Formula & Space group & Case & experiment & Method & Remark & Calculated band gap [eV] \\
\hline
X1-lutetium orthosilicate & - & - & Lu2SiO5 (C2/c): optical gap = 6.6 eV (8 K) & DFT-HSE06 & - & 6.3 \\
MgGa$_2$GeP$_4$ & I$\bar{4}$2m & - & - & DFT-HSE06 & - & 2.2 \\
CuNi$_4$O$_8$ & Cm & - & - & r2SCAN+U & - & 0.5 \\
TlNdTe$_2$ & R$\bar{3}$m & - & - & DFT-HSE06 & 4f levels left out & 0.9 \\
SbAsSe$_3$ & R3m & - & - & evGW0 & - & 0.7 \\
KGaTe$_2$ & I4/mcm & - & - & DD-RSH-CAM with spin-orbit coupling & - & 1.6 \\
ZrTiIr$_2$Sb$_2$ & P$\bar{4}$m2 & - & - & DFT-HSE06 & - & 1.8 \\
Sr$_6$ScGa(BO$_3$)$_6$ & R$\bar{3}$ & - & - & DFT-r2SCAN & - & 5.3 \\
YRh3O6 & C2/m & - & - & DFT-r2SCAN & - & 1.9 \\
Cs$_2$PbSi & P$\bar{4}$2c & - & - & DFT-HSE06 & - & 1.3 \\
BeGe$_2$Si$_3$As$_2$ & P$\bar{4}$m2 & - & - & HSEsol & - & 1.1 \\
HfZrVTe2 & I4mm & - & - & r2SCAN+D4 & - & 0.0 \\
Cs2K2CuCdSnAs & Pmma & - & - & DFT-HSE06 & - & 0.4 \\
LuGa$_3$ & Pm$\bar{3}$m & - & band gap = 0 eV (a metal, no gap) & DFT-PBEsol & - & 0.0 \\
Na$_2$NiTe$_2$ & Immm & NM calculation & - & r2SCAN+rVV10 & - & 0.2 \\
K$_3$NaMg$_2$Si$_2$O$_8$ & Pca2$_1$ & - & - & DFT-HSE06 & - & 5.5 \\
Na$_6$LiSc$_{14}$As$_7$S$_{14}$ & R3 & - & - & DFT-HSE06 & - & 0.8 \\
LiZnGaN$_2$ & P$\bar{4}$m2 & - & - & DFT-HSE06 & - & 2.2 \\
YB & P6$_3$/mmc & - & - & DFT (LDA) & - & 0.0 \\
NaSi$_2$N$_3$ & Cmc2$_1$ & - & - & DFT-HSE06 & - & 5.8 \\
LuPd$_3$Se$_4$ & Pm$\bar{3}$n & - & - & DFT-r2SCAN & - & 0.0 \\
V$_2$GaC MAX phase & - & - & - & DFT-r2SCAN & - & 0.0 \\
Sr7Al6HfO18 & R-3 & start: r²SCAN & - & GW (G0W0 from r2SCAN) & - & 6.3 \\
MgGa$_6$Al$_5$Nb$_3$O$_{24}$ & Cm & - & - & DFT-HSE06 & - & 2.1 \\
Li$_3$InBi$_2$ & I$\bar{4}$2d & - & - & DFT-HSE06 & without spin-orbit coupling & 0.5 \\
ScGeSb & P4/nmm & - & - & r2SCAN+rVV10 & - & 0.0 \\
TlGdTi2O6 & Pmn21 & - & - & DFT-HSE06 & - & 1.2 \\
PtI2 & I4/mmm & - & - & DFT-HSE06 & - & 0.0 \\
Hf$_4$C$_3$N & Pm$\bar{3}$m & - & - & DFT-r2SCAN & - & 0.0 \\
SrSb$_4$Te$_6$I$_2$ & C222$_1$ & - & - & DFT-r2SCAN & - & 0.9 \\
ScZrTc3Ru & P63mc & - & - & DFT-r2SCAN & - & 0.0 \\
ternary skutterudite Ge3Ir2Se3 & R-3 & - & - & r2SCAN+rVV10 & - & 1.0 \\